At the WC level, PtNi3Si4 (Cmc21) (+0.8% uniaxial strain along [010]) shows a calculated bandgap of 0.00 eV.
According to SevenNet-0+D3(BJ) (machine-learned potential), Sr₂OCl₂ (Cmmm) has a cell volume per atom of 23.7 Å3/atom.
According to r2SCAN, TaVSe₅ (I4mm) (P = 1 GPa) has an average DOS within approximately ±0.2 eV of the Fermi level of 0.618 states/eV per atom.
At the r2SCAN level, brownmillerite-type Sr₂In₂O₅ (-0.8% strain applied along the [100] axis) shows a cell volume per atom of 15.6 Å3/atom. Experiment gives unstrained Sr2In2O5 (Ima2) a volume of 15.46 Å³/atom (diffraction).
According to PBE, ordered Ge₁.₅Si₁.₅N₄ (P-6) (under biaxial strain of +1.5% in the (0001) plane, other dimensions fixed) has an effective mass of electrons of 0.34 m0.
At the LDA (VWN) level, CeCo₂Ge₂ (I4/mmm) shows a calculated bandgap of 0.00 eV.
According to HSE06, titania (TiO₂) (P4₂/mnm) (with the lattice vectors of SnO₂) has a calculated bandgap of 2.87 eV. As measured, unstrained TiO2 (rutile, P42/mnm) has a band gap of 3.0 eV (direct).
According to LDA, ZnSc₂TiO₆ (R3) has a volumetric mass density of 4.664 g cm⁻³, a mean nearest-neighbour distance of 1.946 Å, a lattice parameter a of 5.165 Å, a c-axis lattice parameter of 13.83 Å and an average of the 6 shortest interatomic distances from the Zn site of 2.141 Å.
According to PBE0@PBE, ordered Mg₀.₇₅Zn₀.₂₅O (C2/m) has a calculated direct band gap of 6.241 eV.
At the r2SCAN level, CdCuSSe (R3m) (remark: doubtful: it includes the strain energy of another functional's geometry) shows a ΔHf of -0.33 eV per atom.
At the PBE level, HfV (Pm-3m) (remark: not the ground state) shows a cell volume per atom of 18.3 Å3/atom.
According to r²SCAN+rVV10, CaPd5 (P6/mmm) has an average DOS within approximately ±0.2 eV of the Fermi level of 0.836 states/eV per atom, a shear modulus (VRH average) of 57.57 GPa, an isotropic Young's modulus in the Voigt–Reuss–Hill (VRH) scheme of 151.3 GPa, a C11 of 200.5 GPa, a C12 of 94.25 GPa and a C13 of 96.03 GPa.
According to PBE+D3(BJ), TlAlAs₂ (P4/mmm) (P = 1.5 GPa) (remark: doubtful) has an average DOS within approximately ±0.2 eV of the Fermi level of 0.380 states/eV per atom.
According to PBE, Hf2ZrNbO8 (Pmm2) (-1.5% biaxial strain in the (001) plane) has a longest Nb–neighbour distance in the first coordination sphere of 2.029 Å and a relative change in the (001) interplanar spacing of 0.779 %.
According to PET-MAD-S 1.6 (machine-learned potential), Rb₂CuBiCl₆ (P4/mmm) has a C44 of 9.73 GPa.
At the PBEsol level, Zn₃Sb₂S₂Cl₈ (C2/m) shows an effective mass of electrons of 0.72 m0.
At the PBEsol level, CaCu5-type LaCo₅ shows a magnetic moment of 1.13 μ_B/atom. In the lab, LaCo5 (P6/mmm) shows a saturation moment per atom of 1.21 μB.
According to r2SCAN, Ir₃Ga (Pm-3m) has a cell volume per atom of 14.3 Å3/atom.
According to PBE+D3(BJ), ZrPtS₄ (P2/m) (under biaxial strain of -3% in the (100) plane, other dimensions fixed) has a calculated bandgap of 0.40 eV.
At the rev-vdW-DF2 level, ordered AlP₀.₇₅Sb₀.₂₅ (R3m) (+2% strain applied along the [0001] axis) (remark: doubtful: the gap is so narrow that the bands may be crossed or inverted) shows a calculated direct band gap of 0.558 eV.
According to PBEsol, ZrC (P63mc) (remark: doubtful) has an average DOS within approximately ±0.2 eV of the Fermi level of 0.077 states/eV per atom.
According to PET-MAD-S 1.6 (machine-learned potential), ordered Ge₀.₅Si₂.₅N₄ (Pm) has a cell volume per atom of 10.7 Å3/atom.
According to PET-OMat-S (machine-learned potential), SrBi₂TiO₆ (R32) (remark: without LO-TO splitting) has a highest Γ-point phonon frequency of 692 cm^-1.
At the LDA level, KScAg₄O₄ (I-4m2) (remark: doubtful: it includes the strain energy of another functional's geometry) shows a ΔHf of -1.06 eV per atom.